Formula; Space group; Case; Method; Result; experiment
rhombohedral B1 F3 Mo2 O3; R32; -; HSE06; calculated electronic band gap 3.75 eV; -
LaCoSi; P4/nmm; (001) surface; r²SCAN; vacuum work function 2.16 eV; LaCoSi (P4/nmm): work function = 2.7 eV
orthorhombic Fe6 Ga1 In3 Mn1 O18 Ti1; Pnn2; -; r²SCAN+U; "energy gain of noncollinear order over the lowest collinear state 10.7 meV per magnetic atom; energy gain of noncollinear order at fixed geometry 9.1 meV per magnetic atom; stabilization energy of the most stable spin configuration found, collinear or not, relative to the trial's own configuration 10.7 meV per magnetic atom; angle between the nearest non-collinear spins 127 deg; m_net per magnetic atom (spins free to rotate) 0.47 Bohr magnetons; net magnetization μ₀M with unconstrained spin directions 0.11 T"; -
tetragonal Ba1 Cd1 O2; P4/mmm; -; r²SCAN; bulk modulus K 88 GPa; -
trigonal Cr2 Mn6 Ti3 Zr1; P3m1; (112̄2) surface plane; r²SCAN; surface energy 2.01 J/m^2; -
orthorhombic Bi1 Ga1 O3; Cmcm; -; HSE06; calculated electronic band gap 3.26 eV; -
Ba2Al2Te5; C2/c; -; r²SCAN; "theoretical density 4.69 g/cc; ΔE vs. competing phases 64 meV atom⁻¹; cohesive energy per atom 3.76 eV per atom"; -
cubic H14 P6 Si5; I2₁3; -; r²SCAN; volume per atom 73.8 Å3/atom; -
Sr2FeRuO6; C2/m; (31-2) surface; r²SCAN; surface energy 1.25 J/m^2; -
rhombohedral F2 Ni6 O5; R3̄m; transition: Néel; HSE06 fit to orders; "molecular-field Néel point (HSE06 fit to ordered spin states) 419 K; Curie-Weiss temperature from HSE06 energy mapping -318 K; HSE06 spin-wave bandwidth from exchange constants fitted to magnetic orderings 127 meV; HSE06 magnon velocity v_m by the energy-mapping method 27.1 km s⁻¹"; -
monoclinic Br2 I2 Rb1 Tl1; C2/c; -; derived from DFT (r²SCAN); energy gap E_g of the r²SCAN calculation used as input to G₀W₀ 1.71 eV; -
trigonal Ni2 Pd3; P3̄m1; -; r²SCAN; enthalpy of formation 0.05 eV per atom; -